Computed values

LaCo2Pt3 (Cmmm) / PBEsol+DMFT / largest long-lived d-shell local moment in the paramagnetic state: 1.294 μB / largest unscreened (instantaneous) d-shell local moment: 1.781 μB / quasiparticle mass enhancement: 3.095
VIr2Al8 (Immm), (001) face, film 11.1 angstroms in thickness / HISS+SOC (remark: doubtful: it includes the strain energy of another functional's geometry) / surface energy: 2.37 J/m^2
Ba2Au (I4/mcm), (100) face, film 7.8 angstroms in thickness / HSEsol (remark: doubtful: it includes the strain energy of another functional's geometry) / surface energy: 0.22 J/m^2
TiMoTe4 (P-3m1), As-on-Te substitution (site 1 of 4), on 1 of 24 sublattice sites / vdW-DF3-opt1 / substitution energy: 0.75 eV
RhCu4Zn5 (P4/mmm), (110) face, film 6.3 angstroms in thickness / r2SCAN meta-GGA (remark: doubtful: the cells may differ in a second way, such as a distortion that only some of them made, so their differences needn't come from the stated change) / surface energy: 1.40 J/m^2
Rb3CrH6 (Fm-3m) / SevenNet-0 (machine-learned potential) (remark: without LO-TO splitting) / ω_max(Γ): 1576 1/cm
Sc3ZnC (Cmcm) / r2SCAN meta-GGA / θD from the mean sound velocity: 423.4 K
zircon-type ScVO4 (I41/amd) / HSE06 hybrid DFT / cell length a: 6.787 Å / unit-cell parameter c: 6.109 Å / theoretical density: 3.774 g/cm3 / ⟨dNN⟩: 1.768 Å / mean nearest-neighbour (NN) distance of vanadium for a coordination number of 4: 1.694 Å [expt.: a = 6.779, c = 6.132 Å (powder X-ray diffraction), density 3600 kg/m³]
Rb2Li2ThO4 (C2/m) / r2SCAN meta-GGA / cell length a: 12.78 Å / cell length b: 3.624 Å / unit-cell parameter c: 6.735 Å / lattice angle β of the conventional cell: 111.5 °
RuCoNi2 (R-3m), (10-10) face, film 4.4 angstroms in thickness / HSE06 hybrid DFT (remark: doubtful) / vacuum work function: 4.18 eV
Ti2Pd2Sn (R-3m), (10-11) face, film 7.4 angstroms in thickness / HSE06 hybrid DFT / electronic DOS in a window of about ±0.2 eV centered on the Fermi energy: 0.312 states/eV per atom / DOS spin polarization near EF: 2.74 % / max. atomic spin moment ms: 1.466 μB
UPt (Cmcm), (001) face, film 9.9 angstroms in thickness / BEEF-vdW (remark: doubtful: it includes the strain energy of another functional's geometry) / surface energy: 1.32 J/m^2
BaAg2SiSe2Te2 (Fmm2), (110) face, film 10.9 angstroms in thickness / HISS / calculated minimum direct band gap: 2.305 eV
Hf3Ta3ZrV2 (R3) / DFT (PBEsol) / E_form: 0.13 eV/atom
SrMg5Se6 (C2/m) / G0W0+BSE / BSE refractive index at 589 nm: 2.570
Rb2P2MnS6 (P21/c), (010) face, film 12.2 angstroms in thickness / HSE06 hybrid DFT / max. atomic spin moment ms: 4.583 μB
ordered Mg0.25Cd0.25Zn0.5Te (I-4), Ga-on-Zn substitution (site 1 of 2), on 1 of 8 sublattice sites / HSE06 hybrid DFT / calculated maximum gap around the Fermi energy: 1.616 eV / calculated energy gap between occupied and unoccupied states: 0.000 eV
C15 ScIr2, Lu-on-Sc substitution, on 1 of 8 sublattice sites / DFT-LDA / electronic DOS in a window of about ±0.4 eV centered on the Fermi energy: 0.802 states/eV per atom
AuZn (P213), (001) face, film 10.0 angstroms in thickness / DFT (PBEsol) / vacuum work function: 4.71 eV
La8Bi3Te4Se (R-3m), Mo-on-Bi substitution, on 1 of 6 sublattice sites / DFT (PBEsol) / electronic DOS in a window of about ±0.4 eV centered on the Fermi energy: 0.499 states/eV per atom
Mn2FeCo5Ni12 (Pm) / PET-OMat-S (machine-learned potential) / vt (polycrystal): 3.142 km/s / θD from the mean sound velocity: 468.2 K
FeC6Sn2N6 (P-3), ultrathin sheet, 2 monolayers / HSE06+D3 (remark: doubtful: the cell isn't fully relaxed) / cleaving energy: 0.21 J/m^2
WMo2Cr (F-43m) / r2SCAN meta-GGA (remark: doubtful) / max. atomic spin moment ms: 1.012 μB
ordered In0.8Ga0.2As0.4Sb0.6 (I-4m2) / DFT (PBEsol) / average volume per atom: 30.7 Å³/atom
AlGa4N3As2 (P1) / PET-OMat-S+D3(BJ) (machine-learned potential) / average volume per atom: 15.1 Å³/atom
Ag5Se4 (I4/m), Au-on-Ag substitution (6-fold site), on 1 of 15 sublattice sites / optPBE-vdW (remark: doubtful: it includes the strain energy of another functional's geometry) / substitution energy: 0.12 eV
ordered Cd0.5Hg0.5S0.5Se0.5 (Cm) / SOGGA / calculated energy gap between occupied and unoccupied states: 0.028 eV
Tl2HgSe2 (Pbam) / GLLB-SC / conduction-band effective mass: 0.29 m₀
RbCdInBr6 (P312) / HSE06 hybrid DFT / conduction-band effective mass: 0.51 m₀
PdAsS (P213), Te-on-S substitution, on 1 of 8 sublattice sites / HSE06 hybrid DFT / substitution energy: 0.51 eV
Ni2CuAl2 (R3m) / DFT (PBEsol) / E_form: -0.25 eV/atom
ZrPdAg (P63/mmc), (11-20) face, film 7.1 angstroms in thickness / DFT-LDA (remark: doubtful: it includes the strain energy of another functional's geometry) / surface energy: 1.81 J/m^2